NbMo₄Pt₂Cu [P4̄m2] by DFT (PBEsol) → cell volume per atom 15 Å^3/atom
PbSb2O6-type CaSb2O6 [P-31m] by PET-OMat-S+D3(BJ) (machine-learned potential) → cell volume per atom 13 Å^3/atom; vs measured: volume = 13.27 Å³/atom (294 K, diffraction)
Rb₂NaAlH₆ [Fm3̄m] by LAK → cell volume per atom 14 Å^3/atom
NaMgHgSb [F4̄3m] by DFT (r2SCAN) → cell volume per atom 24 Å^3/atom
Nb5Mo [Cmmm], -2.4% uniaxial strain along [010] by DFT (PBEsol) → cell volume per atom 17 Å^3/atom
Sr2Mg3O5 [Immm] by DFT (PBEsol) → cell volume per atom 13 Å^3/atom
KSnO₃ [P4mm] by SevenNet-0 (machine-learned potential) → cell volume per atom 17 Å^3/atom
LiBiS2 [R-3m] by DFT (r2SCAN) → cell volume per atom 28 Å^3/atom